Calculated properties

TlIn (I4$_{1}$md) | r2SCAN | volume per atom 28.8 A^3/atom
CaN$_{4}$ (Pnma) | r2SCAN | volume per atom 12.7 A^3/atom
RbB$_{2}$PO$_{6}$ (I-42d) | r2SCAN | volume per atom 11.3 A^3/atom
Cu$_{2}$MnIn (Fm-3m) | r2SCAN | volume per atom 14.7 A^3/atom [observed: volume = 14.80 Å³/atom (diffraction)]
In6Sn5 (I4/mmm) | r2SCAN | volume per atom 26.7 A^3/atom
Bi$_{2}$Ti$_{2}$O$_{7}$ (Cc) | r2SCANh | volume per atom 12.9 A^3/atom
Cd3SiAs3 (P2/c) | r2SCAN+rVV10 | volume per atom 24.9 A^3/atom
SnBiSbTe (R3m) | r2SCAN+rVV10 | volume per atom 32.6 A^3/atom
RuAs$_{4}$ (C2/c) | r2SCAN+rVV10 | volume per atom 19.3 A^3/atom
TiGe$_{2}$N$_{4}$ (R-3m) | HSE06+D3 | volume per atom 10.9 A^3/atom
CuHf$_{4}$S$_{8}$ (F-43m) | r2SCAN+rVV10 | volume per atom 20.8 A^3/atom
TeO$_{2}$ (Pca2$_{1}$) | HSE06+D3 | volume per atom 14.4 A^3/atom [observed: TeO2 (P41212): volume = 14.66 Å³/atom (diffraction)]
Hf$_{2}$BTe (P6$_{3}$/mmc) | r2SCAN | volume per atom 18.6 A^3/atom
Ni$_{2}$O$_{3}$ (P2/m) | r2SCAN+U | volume per atom 10.1 A^3/atom
ordered In$_{1.2}$Ga$_{0.8}$Te$_{5}$ (I-4) | r2SCAN+rVV10 | volume per atom 33.2 A^3/atom
Cs$_{2}$WO$_{2}$F$_{4}$ (Cm) | r2SCAN | volume per atom 19.1 A^3/atom
CsBaBi (P4/nmm) | r2SCAN | volume per atom 55.7 A^3/atom
LiGa$_{2}$SnSb (P-4m2) | r2SCAN | volume per atom 24.3 A^3/atom
Ge$_{7}$S$_{8}$ (Imm2) | r2SCAN+D4 | volume per atom 24.9 A^3/atom
Li2PdH4 (Cmce) | r2SCAN | volume per atom 8.7 A^3/atom
IrPd$_{4}$ZnGe (P4/mmm) | r2SCAN | volume per atom 15.3 A^3/atom
Na$_{2}$W$_{2}$O$_{7}$ (Pnma) | r2SCAN | volume per atom 12.7 A^3/atom [observed: Na2W2O7 (Cmce): volume = 14.36 Å³/atom (diffraction)]
Mo$_{8}$O$_{15}$N (P1) | r2SCAN | volume per atom 11.0 A^3/atom
In2GeO2N2 (Imma) | r2SCAN+rVV10 | volume per atom 12.2 A^3/atom